First-principles data

[DFT-PBEsol] CrMn2Pt (P4/mmm, No. 123) (remark: doubtful): wavenumber of the lowest-lying optical phonon at the Brillouin zone centre (negative if imaginary) = 140.3 cm⁻¹
[DFT (r2SCAN)] TlSbF4 (C2, No. 5), ε_biax = -2% in the (001) plane: V/N = 19 Å^3/atom [observed: unstrained TlSbF4 (P21/c): volume 18.04 Å³/atom (diffraction)]
[PET-OMat-S (machine-learned potential)] GaAlB2N4 (Pm, No. 6): incompressibility = 244 GPa
[hybrid DFT (HSE06)] Sr2Au (I4/mmm): avg. Fermi velocity v_F = 5.346 10⁵ m/s, Hill-averaged shear modulus G_H = 10.90 GPa, Young's modulus (Voigt–Reuss–Hill average) = 28.10 GPa, elastic stiffness c11 = 46.26 GPa, elastic stiffness c12 = 14.32 GPa, elastic stiffness c13 = 11.38 GPa
[optB88-vdW] CaIn2Sn2 (P-3m1, No. 164), fixed CaIn2Ge2 cell: density of states within about 0.2 eV of the Fermi energy = 0.193 states/eV per atom
[DFT-PBEsol] BaLa2TiO6 (R3, No. 146): elastic stiffness c13 = 62.35 GPa, elastic stiffness c33 = 90.76 GPa, elastic stiffness c44 = 29.01 GPa, VRH Poisson's ratio = 0.345, isotropic aggregate V_P = 4.898 km s⁻¹, transverse elastic wave velocity in the polycrystal = 2.380 km s⁻¹
[DFT-PBEsol] NiPt4 (C2/m, No. 12): net magnetization = 0.3 μ_B/atom
[DFT (LDA)] Ga2PSb (R3m, No. 160), uniaxially strained by -2.4% along [0001]: density of states within about 0.2 eV of the Fermi energy = 0.044 states/eV per atom
[DFT-PBEsol] Zr2PtSi2 (Immm): bulk resistivity at room temperature = 22 uOhm cm
[r2SCAN+SOC] ScPtPdIn (F-43m, No. 216), ε_biax = -2.4% in the (111) plane: V/N = 17 Å^3/atom
[SevenNet-l3i5 (machine-learned potential)] LiRuBr6 (R-3, No. 148) (remark: not the ground state; without LO-TO splitting): top zone-centre optical mode = 203 cm⁻¹
[DFT-PBEsol] NaBaLaCl6 (P3): ε(0) = 10
[DFT-PBEsol] tetragonal ZrH2: V/N = 9 Å^3/atom [observed: volume 9.09 Å³/atom (diffraction)]
[DFT (r2SCAN)] Na3Ca3AsSb2 (P-62m, No. 189): hole effective mass (harmonic mean over directions) = 0.330 m_e
[hybrid DFT (HSE06)] RbOsF6 (R-3m, No. 166): largest on-site spin moment = 1.727 μ_B
[hybrid DFT (HSE06)] ScTiZr6Cu4 (I4mm, No. 107), ε_biax = -1.2% in the (001) plane: density of states within about 0.4 eV of the Fermi energy = 0.451 states/eV per atom, total energy per atom referenced to zero strain = 2.580 meV/atom, average in-plane normal stress (+ tensile, − compressive) = -1.836 GPa